Calculated properties

Calculations on BaV2O6·H2O (P212121) with optB88-vdW, Reuss's bound, as under hydrostatic pressure yield a bulk modulus of 33 GPa.
With PBE, we obtain for BaGa₄Se₇ (#7) a formation energy of -0.88 eV/atom.
With rev-vdW-DF2, we obtain for KEuSiS₄ (#4) a volume of 24.8 Å³/atom. In the lab, it shows a volume of 24.64 Å³/atom (170 K, diffraction).
Calculations on CsOH (#36) with r2SCAN yield a lattice constant b of 11.415 Å.
Calculations on chalcopyrite CdSnP₂ (at the r2SCAN+rVV10 geometry) with r²SCAN with spin-orbit coupling (remark: by independent particles and with the shift to HSE06's gap, at long wavelengths) yield a refractive index of 3.15 and a birefringence of 0.0167. In experiments on it, the refractive index is 3.1 (chalcopyrite, at 1600 nm).
Calculations on tetragonal BiOBr (P4/nmm) with optB88-vdW yield a lattice constant a of 3.957 Å and a lattice constant c of 8.268 Å. When it is measured, a = 3.929, c = 8.115 Å (powder XRD).
Calculations on 1T-ZrS₂ (#164) with B3LYP (remark: it relaxed far from the starting structure; of the electrons alone, at long wavelengths) yield a refractive index of 2.13 and a birefringence of 0.974. Experiment gives it a refractive index of 1.74 (along c).
Calculations on β-Na2S2 (P63/mmc) with HSE06 yield a formation energy of -0.92 eV/atom. As measured, it has a formation enthalpy of -398 kJ/mol (powder, 298.15 K, experimental value quoted from the National Bureau of Standards tables).
Calculations on Ba₄B₁₁O₂₀F (#36) with r²SCANh yield a lattice constant a of 18.805 Å, a lattice constant b of 10.710 Å and a lattice constant c of 8.633 Å. Measurements on it find a = 18.811, b = 10.715, c = 8.603 Å (296 K, diffraction, on the paper's own axes).
Calculations on perovskite YbFeO₃ with PBEsol yield a volume of 10.2 Å³/atom. Measurements on it find a volume of 11.01 Å³/atom (diffraction).
Calculations on BaTm2CuO5 (Pnma) with PBE0 (remark: 4f levels left out) yield a theoretical band gap of 4.56 eV.
Calculations on magnesite (MgCO3) (R-3c) with HSE06+D3 yield a lattice constant a of 4.609 Å and a lattice constant c of 14.887 Å. In experiments on MgCO3 (R-3c), a = 4.633, c = 15.013 Å (magnesite, single crystal, natural crystal).
With r²SCAN0, we obtain for rock-salt EuTe a theoretical least direct gap of 2.87 eV.
With MS2, we obtain for marcasite-type FeSe₂ (#58) a formation energy of -0.51 eV/atom. In the lab, it shows a formation enthalpy of -109 kJ/mol (give or take 0.052, at 298 K).
Calculations on ReCl3 (R-3m) with PET-OMat (a learned potential that was trained on PBE), at its own relaxed structure and not DFT's yield a volume of 30.1 Å³/atom. When it is measured, the volume is 26.13 Å³/atom (diffraction).
With LDA, we obtain for FeGe(OH)₆ (#1) a formation energy of -1.40 eV/atom.